Simulation summary

Task: estimate the DFT-LDA result for Ir5NbTa3 (No. 44) (remark: doubtful: it includes the strain energy of another functional's geometry).
Answer: energy of formation -0.55 eV per atom

Task: estimate the DFT (PBEsol) result for Al4CoTi (No. 38).
Answer: energy of formation -0.35 eV per atom

Q: What does SevenNet-l3i5 (machine-learned potential) give for Co8Ti3Sc (No. 160)?
A: The energy of formation is -0.36 eV per atom.

Q: What does rev-vdW-DF2 give for MoVS4 (C2/m)?
A: The energy of formation is -1.02 eV per atom.

Q: What does SevenNet-l3i5 (machine-learned potential) give for NbTa2ZrN4 (No. 187)?
A: The energy of formation is -1.27 eV per atom.

Q: What does PET-OMAD-S (machine-learned potential) give for Si3Ge2Sn (No. 119)?
A: The energy of formation is 0.06 eV per atom.

Task: estimate the SevenNet-0 (machine-learned potential) result for InBi3Sn2Se8 (No. 12).
Answer: energy of formation -0.43 eV per atom

Q: What does SevenNet-0 (machine-learned potential) give for PbKP (No. 186)?
A: The energy of formation is -0.24 eV per atom.

Task: estimate the DFT (PBEsol) result for AuCaSrAsO6 (No. 8).
Answer: energy of formation -1.76 eV per atom

Task: estimate the PET-OMat-S (machine-learned potential) result for NiY2Ge (No. 11).
Answer: energy of formation -0.70 eV per atom

Q: What does WC give for HfPd5CoGe4 (No. 38) (remark: doubtful: it includes the strain energy of another functional's geometry)?
A: The energy of formation is -0.49 eV per atom.

Task: estimate the DFT (r2SCAN) result for Al3Zr5 (No. 69).
Answer: energy of formation -0.33 eV per atom
Measurements on Al3Zr5 (I4/mcm) find a formation enthalpy of -384 kJ/mol (Knudsen effusion).

Q: What does r2SCAN+rVV10 give for NbTa2Se6H3 (No. 8) (remark: doubtful: it includes the strain energy of another functional's geometry)?
A: The energy of formation is -0.84 eV per atom.

Task: estimate the HSE06+D3(BJ) result for SbSe2 (No. 166) (remark: doubtful: it includes the strain energy of another functional's geometry).
Answer: energy of formation -0.13 eV per atom

Q: What does DFT (PBEsol) give for CoTa2Si2 (No. 12)?
A: The energy of formation is -0.68 eV per atom.

Task: estimate the optB88-vdW result for Pd2LaMg (No. 166) (remark: doubtful: it includes the strain energy of another functional's geometry).
Answer: energy of formation -0.80 eV per atom

Q: What does MACE-MPA-0 (machine-learned potential) give for Ta5Nb3Mn4In4 (I4mm)?
A: The energy of formation is 0.02 eV per atom.

Task: estimate the DFT (PBEsol) result for NiV2O6 (Amm2).
Answer: energy of formation -1.90 eV per atom

Task: estimate the TM result for Al5Se8 (F-43m) (remark: doubtful: it includes the strain energy of another functional's geometry).
Answer: energy of formation -0.77 eV per atom

Q: What does DFT-LDA give for Bi3SbSe8 (No. 1) (remark: doubtful: it includes the strain energy of another functional's geometry)?
A: The energy of formation is -0.22 eV per atom.

Task: estimate the DFT-LDA result for NbTa2Sr4LiO12 (No. 139) (remark: doubtful: it includes the strain energy of another functional's geometry).
Answer: energy of formation -3.24 eV per atom

Q: What does r2SCAN+SOC give for TiHfSi (No. 62) (remark: doubtful: it includes the strain energy of another functional's geometry)?
A: The energy of formation is -0.75 eV per atom.

Task: estimate the PET-OMat-S (machine-learned potential) result for BaCa2Br6 (P-31m).
Answer: energy of formation -2.24 eV per atom

Q: What does hybrid DFT (HSE06) give for Sn2Sr4SbP3 (No. 8)?
A: The energy of formation is -0.85 eV per atom.

Task: estimate the SOGGA result for AlCo8Nb2Ti (No. 42) (remark: doubtful: it includes the strain energy of another functional's geometry).
Answer: energy of formation -0.29 eV per atom

Task: estimate the mBEEF result for TiFeCoGa (F-43m) (remark: doubtful: it includes the strain energy of another functional's geometry).
Answer: energy of formation -0.55 eV per atom

Q: What does DFT-LDA give for ReLaK2N4 (No. 82) (remark: doubtful: it includes the strain energy of another functional's geometry)?
A: The energy of formation is -0.81 eV per atom.

Q: What does DFT-LDA give for ZnCd3STe3 (No. 160) (remark: doubtful: it includes the strain energy of another functional's geometry)?
A: The energy of formation is -0.33 eV per atom.

Task: estimate the DFT (PBEsol) result for Mg6CaSr (No. 123).
Answer: energy of formation -0.04 eV per atom

Q: What does rev-vdW-DF2 give for Ta2CdBr6 (C2/m)?
A: The energy of formation is -0.88 eV per atom.

Task: estimate the MACE-MPA-0 (machine-learned potential) result for Ni2Ru6Sc3Y (No. 160).
Answer: energy of formation -0.38 eV per atom

Q: What does SevenNet-l3i5 (machine-learned potential) give for GaAl3Cu8Y2 (No. 115)?
A: The energy of formation is -0.34 eV per atom.